First-principles data

At the PBE+D3(BJ) level, cesium rubidium tin bromide (CsRbSn2Br6) [P4/mmm] shows a directionally averaged hole effective mass (harmonic mean) of 0.070 mₑ.

According to PET-MAD-S 1.6 (machine-learned potential), ZrSiTe [P4/nmm] (keeping the ZrSiSe lattice) has a bulk modulus K of 148 GPa.

According to AM05, CsCl-type LiAu [Pm-3m] (+3% shear strain between [001] and [110]) has an electronic DOS in a window of about ±0.2 eV centered on the Fermi energy of 0.251 states/eV per atom, an energy relative to the unstrained structure of 2.198 meV/atom and a τ of 1.521 GPa.

When La2O3 (P-3m1) is measured, the electronic permittivity is 4 (from refractive index squared) and the refractive index is 2.03 (at 589 nm, only one index listed). At the revPBE level, A-La2O3 shows a lowest Γ-point phonon frequency excluding acoustic modes (imaginary reported as negative) of 93.77 1/cm, an average electronic part of the relative permittivity of 4.726, a polarization-averaged long-wavelength refractive index of 2.174 and a birefringence n_∥ − n_⊥ relative to the optic axis of -0.034.

At the PBEsol level, yttrium scandium indium nitride (YSc2InN4) [I4/mmm] shows a lattice parameter along the a axis of 4.639 Å, a cell length c of 9.205 Å, a mass per unit volume of 5.862 g/cm³ and a mean nearest-neighbor separation of 2.301 Å.

According to PET-OMAD-S (machine-learned potential), Ge4SSe2Te [C2/m] has a lowest Γ-point phonon frequency excluding acoustic modes (imaginary reported as negative) of -95.19 1/cm.

At the PBEsol level, Fe2CoPd5 intermetallic [P4/mmm] (biaxially strained by -1.5% in the (100) plane) shows an atomic volume of 13.2 A^3/atom.

According to GW (G0W0 from PBE), W2S3Se [P3m1] has a calculated bandgap of 1.21 eV.

At the LDA (VWN) level, WC-type VN (remark: doubtful) shows an electronic DOS in a window of about ±0.2 eV centered on the Fermi energy of 0.168 states/eV per atom.

According to PBEsol, TiSi3O8 [C2/m] has an ε(0) of 26.0.

According to MACE-MPA-0+D3(BJ) (machine-learned potential), cerium zirconium oxide (Ce3ZrO8) [P4/mmm] has a Voigt–Reuss–Hill shear modulus of 70.78 GPa, a Young's modulus E in the Hill approximation of 189.9 GPa, a C11 of 280.9 GPa, a C12 of 206.6 GPa, a C13 of 107.5 GPa and a C33 of 394.4 GPa.

According to rev-vdW-DF2, Sn6SSe5 [Amm2] (biaxially strained by -2% in the (001) plane) has a calculated bandgap of 0.00 eV.

At the PET-OMAD-S (machine-learned potential) level, InAlNSb [R3m] (sheared by +4.5% between the [0001] and [1-100] axes) shows an energy relative to the unstrained structure of 3.343 meV/atom and a τ of 1.079 GPa.

Measurements on ScN (Fm-3m) find a volume of 11.46 Å³/atom (diffraction). At the MACE-MPA-0 (machine-learned potential) level, h-ScN shows an atomic volume of 13.4 A^3/atom.

According to PBE, calcium strontium tin oxide (CaSrSn2O6) [P4/mmm] (remark: doubtful) has a directionally averaged hole effective mass (harmonic mean) of 1.038 mₑ.

According to PBEsol, TiGeO4 [Cmmm] (biaxially strained by -0.5% in the (010) plane) has a lowest Γ-point phonon frequency excluding acoustic modes (imaginary reported as negative) of 132.9 1/cm.